First-principles data

Ba3Mn4Rh2As6 in I4/mmm (transition: Néel) was studied in PBE disordered spins, mean field, where its mean-field Néel temperature from disordered spins equals 1602 K.
Th3PaO8 in R-3m was studied in HSE06, where its energy of formation equals -3.96 eV/atom.
Within r²SCAN, CeFe2Si2 in I4/mmm (no spin) is found to have a calculated band gap of 0.00 eV.
Cr3WO8 in Immm was studied in r²SCAN+U, where its density equals 6.36 g/cm³ and its states at Fermi level equals 0.118 per eV per atom.
Within r²SCAN+rVV10, CsThCl5 in Pnma is found to have a calculated least direct gap of 4.81 eV.
In the lab, KCo2Se2 (I4/mmm) shows an ordered moment of 0.6 μB (for Co, give or take 0.1, at 3.5 K, by neutron diffraction, on a powder). KCo2Se2 in I4/mmm was studied in r²SCAN+rVV10 (remark: the magnetic order is undecided), where its largest atomic moment equals 2.21 μB, its magnetisation equals 0.00 T, its size of the spin polarisation at Fermi level equals 0.0 % and its lead of parallel spins over the best other order equals -2 meV per magnetic atom.
Experimentally, SrCl2 (fluorite, Fm-3m) has a density of 3.052 g/cm³ (300 K, X-ray). Within vdW-DF3-opt2, SrCl2 in P-3m1 is found to have a density of 2.83 g/cm³ and an energy above competing phases of 103 meV/atom.
Within r²SCAN, Li2Fe11Pd3N4 in Pmmm is found to have a lead of parallel spins over the best other order of 44 meV per magnetic atom.
U2Cr in P6/mmm (treated as non-magnetic) was studied in r²SCAN, where its energy of formation equals 0.15 eV/atom.
Within r²SCAN, Li2ThN2 in P-3m1 (gap: HSE06, wavelength: 589, thickness: 500) is found to have a calculated Kane energy of the transition across the least direct gap of 0.38 eV.
MnFe12N4 in Im-3 was studied in a learned potential, which relaxed it where DFT didn't, where its volume, as a learned potential alone relaxes it equals 10.68 Å³ per atom, its formation energy, as a learned potential alone relaxes it equals 0.064 eV per atom and its energy above rivals, as a learned potential alone relaxes it equals 133 meV per atom.
Within HSEsol, K2CdSiS4 in C2 is found to have a net moment of 0.00 μB/atom.
CuMnS2 in I-42d was studied in PBE, where its net moment equals 1.00 μB/atom.
Within a learned potential, quasi-harmonic to first order, on a structure that the potential relaxed and DFT didn't, Tl2TeSe4 in Pmn21 is found to have a mean linear thermal expansion at 300 K by a learned potential of 26.3 10⁻⁶/K, a mean Grüneisen parameter at 300 K by a learned potential of 1.43, a thermal pressure coefficient at 300 K by a learned potential of 2.00 MPa/K, a thermal expansion along a at 300 K by a learned potential of 25.9 10⁻⁶/K, a thermal expansion along b at 300 K by a learned potential of 37.2 10⁻⁶/K and a thermal expansion along c at 300 K by a learned potential of 15.7 10⁻⁶/K.
Within r²SCAN, KFeTi2O6 in Amm2 is found to have an energy of formation of -2.74 eV/atom.
Within r²SCAN, KPbSb in P63mc is found to have a density of 5.32 g/cm³, an energy above competing phases of -50 meV/atom and a cohesive energy of 2.51 eV/atom.